Computed values

According to HSE12s, tetragonal MgZrZn intermetallic in P4/nmm (+3.6% equibiaxial strain in (001)) has a theoretical band gap of 0.00 eV.
According to rVV10, ZrMo2S8 in C2/m has a formation energy of -0.68 eV per atom.
At the DFT-r2SCAN level, AlGaSbBi in I212121 shows a density of 5.798 g/cm³, a mean distance to the nearest neighbour of 2.694 Å, a lattice constant a of 6.251 Å, a lattice constant b of 6.252 Å, a lattice constant c of 12.53 Å and a mean distance from Ga to its 4 nearest neighbours of 2.704 Å.
According to GFN1-xTB (tight binding), rhombohedral ordered Ga₀.₅Al₀.₅P₀.₅As₀.₅ in R3m (uniaxial strain ε = -3% along [0001]) has a lowest optical phonon at the zone centre (negative if imaginary) of 55.33 cm⁻¹.
According to DFT-HSE06, hexagonal TiN (titanium nitride) in P6₃/mmc has a density of states within about 0.2 eV of the Fermi level of 0.358 states/eV per atom and a mean Fermi velocity of 6.657 10⁵ m/s.
At the DFT-PBEsol level, ScPtPdIn in F-43m (-2.4% biaxial strain in the (111) plane) shows a volume of 16.6 Å³ per atom.
At the rVV10 level, orthorhombic GeAsSe in Pnna shows a volume of 26.7 Å³ per atom. Experiment gives GeAsSe (Pnna) a volume of 24.94 Å³/atom (diffraction).
According to PBEsol+SOC, tetragonal HfAl₂Mn₃ intermetallic in P4/mmm (+1.8% [100]/[001] shear strain) has a density of states within about 0.2 eV of the Fermi level of 1.040 states/eV per atom, a largest spin moment on one atom of 2.752 μB and a largest orbital moment on one atom, in size of 0.032 μB.
According to r2SCAN+rVV10, Rb3HCl2 in P-3m1 has a volume of 32.4 Å³ per atom.
At the DFT-PBEsol level, CaOsPtSi2 in I-4m2 shows a lowest optical phonon at the zone centre (negative if imaginary) of 123.1 cm⁻¹.
At the DFT-HSE06 level, InGa4PSb4 in I-4 shows a formation energy of -0.26 eV per atom.
At the DFT-r2SCAN level, TiCrNiAl in F-43m (+2.4% uniaxial strain along [001]) (remark: without LO-TO splitting) shows a highest zone-center phonon frequency of 321 cm⁻¹.
According to DFT-r2SCAN, AgPdSn2 in P4/mmm (on the lattice of AgInSn2) has a density of states within about 0.2 eV of the Fermi level of 0.442 states/eV per atom and a mean Fermi velocity of 7.130 10⁵ m/s.
At the WC level, NbTa2Mo5 in I4/mmm shows a density of states within about 0.2 eV of the Fermi level of 0.506 states/eV per atom.
At the rVV10 level, cubic MgTiAuPd intermetallic in F4̄3m shows a formation energy of -0.53 eV per atom.
According to DFT-r2SCAN, orthorhombic ordered Mg₀.₂₅Zn₀.₇₅Se₀.₇₅Te₀.₂₅ in Amm2 (+1.5% equibiaxial strain in (001)) has an energy relative to the unstrained cell of 2.297 meV/atom and a mean in-plane stress, positive in tension of 0.964 GPa.
At the mBEEF level, cubic Ag₈BC₃ in Pm3̄m shows a volume of 14.6 Å³ per atom.
At the DFT-PBEsol level, Na3In3SeS5 in P31m (at 1 GPa) shows a volume of 21.0 Å³ per atom.
At the DFT-r2SCAN level, monoclinic ordered ScTa₀.₅Nb₀.₅O₄ in P2 shows a volume of 11.6 Å³ per atom.
At the DFT-PBEsol level, Fe2Ni2Tl in R-3m shows a formation energy of 0.26 eV per atom.
According to DFT-PBEsol, Nb2IrAl3 in P63/mmc has a resistivity at 300 K of 41.8 μΩ cm.
At the WC level, trigonal BaFeRuO₆ (barium iron ruthenium oxide) in P312 (remark: doubtful: it includes the strain energy of another functional's geometry) shows an energy of mixing from BaRu2O6 and BaFe2O6 in the P-31m structure of -17.03 meV/atom.
At the GW (G0W0 from HSE06) level, RbSc2Cl7 in Cmmm (-1.5% biaxial strain in the (001) plane) shows a theoretical band gap of 5.44 eV.
At the DFT-r2SCAN level, monoclinic Ba₂O₂Te in C2/m shows a volume of 26.2 Å³ per atom.
At the DFT-r2SCAN level, hexagonal ZrNi₂Ge (zirconium nickel germanide) in P6₃/mmc shows a volume of 14.2 Å³ per atom.
According to MACE-MPA-0 (machine-learned potential), Ba4N2HI in R-3m has an elastic constant C44 of 16.22 GPa, a Poisson's ratio (Hill average) of 0.296, a longitudinal speed of sound in a polycrystal of 3.360 km/s, a transverse speed of sound in a polycrystal of 1.807 km/s and an elastic Debye temperature of 196.6 K.
According to mBEEF, trigonal LaYGa₂In₂ intermetallic in P3̄m1 has a theoretical band gap of 0.00 eV.
At the DFT-r2SCAN level, ζ′-Au₅Sn (remark: without LO-TO splitting) shows a highest zone-center phonon frequency of 133 cm⁻¹.
According to SevenNet-l3i5 (machine-learned potential), Cu3Au-type NbIr₃ (+2.25% equibiaxial strain in (001)) has a lowest optical phonon at the zone centre (negative if imaginary) of 73.66 cm⁻¹.
At the optB88-vdW level, Rb2CaSnO4 in P2/m shows a formation energy of -2.18 eV per atom.
According to HSE06+BSE, SiO2 in Cc has a binding energy of the lowest direct exciton of 1.443 eV and a refractive index at 589 nm with excitons of 1.522. Experiment gives it a refractive index of 1.47 (tridymite, at 589 nm, average over directions). Experiment gives SiO2 (α-quartz, P3121) an exciton binding energy of 0.6 eV (single crystal, approximate, absorption edge minus first exciton peak).
According to PET-OMat-S+D3(BJ) (machine-learned potential), NbFeAs in F-43m has a volume of 15.0 Å³ per atom.